First-principles data

* CaPt (F-43m, no. 216): DFT-PBE volume 33.9 Å³ per atom
* Ti6PbBi (Pm-3, no. 200): DFT-PBEsol volume 17.9 Å³ per atom
* K2Ge2O5 (P-43m, no. 215): DFT-r2SCAN volume 19.0 Å³ per atom
* Sr2CuF6 (Cmce, no. 64): DFT-r2SCAN volume 14.9 Å³ per atom [measured: volume = 14.88 Å³/atom (diffraction)]
* BaMg2Bi2 (P-3m1, no. 164): DFT-r2SCAN volume 34.2 Å³ per atom [measured: volume = 33.63 Å³/atom (diffraction)]
* Th2Mn2Co15 (R-3m, no. 166): DFT-r2SCAN volume 13.2 Å³ per atom
* ScPt2In (Fm-3m): DFT-PBE volume 18.0 Å³ per atom
* MnO (Pmmn): r2SCAN+U volume 13.8 Å³ per atom [measured: MnO (Fm-3m): volume = 10.99 Å³/atom (diffraction)]
* CoCO3 (R-3c, no. 167): r2SCAN+U+rVV10 volume 9.2 Å³ per atom [measured: volume = 9.37 Å³/atom (diffraction)]
* Na2Mn(CO3)2 (R-3, no. 148): r2SCAN+U volume 10.9 Å³ per atom
* EuIrGa2 (Cmcm, no. 63): DFT-r2SCAN volume 20.0 Å³ per atom
* TiCl3 (Cmmm): r2SCAN+U+rVV10 volume 28.4 Å³ per atom [measured: TiCl3 (R-3): volume = 24.04 Å³/atom (diffraction)]
* FeNb3Se6 (P6322): DFT-r2SCAN volume 20.4 Å³ per atom
* PbCr3O6 (C2/m, no. 12): r2SCAN+rVV10 volume 12.8 Å³ per atom
* C14 Laves phase KAu2 (P63/mmc): DFT-r2SCAN volume 22.8 Å³ per atom [measured: volume = 22.34 Å³/atom (diffraction)]
* Y2Pd2Pb (P4/mbm): DFT-r2SCAN volume 22.4 Å³ per atom [measured: volume = 21.95 Å³/atom (diffraction)]
* Eu2BrF3 (P-3m1, no. 164): DFT-r2SCAN volume 18.3 Å³ per atom
* NdSBr (P21/c, no. 14): DFT-r2SCAN volume 28.6 Å³ per atom [measured: volume = 27.81 Å³/atom (diffraction)]
* Co3ZrTa2Te4 (P3m1): r2SCAN+rVV10 volume 23.2 Å³ per atom
* Ca2Ni3S2 (R-3m, no. 166): DFT-r2SCAN volume 19.0 Å³ per atom
* tetragonal MnCuAs (P4/nmm): DFT-r2SCAN volume 15.1 Å³ per atom
* UPTe (I4/mmm, no. 139): r2SCAN+rVV10 volume 24.0 Å³ per atom [measured: volume = 23.85 Å³/atom (diffraction)]
* K2Co5O9 (C2/m, no. 12): r2SCAN+U volume 12.1 Å³ per atom
* CuZn2BS4 (I-42m): DFT-r2SCAN volume 16.7 Å³ per atom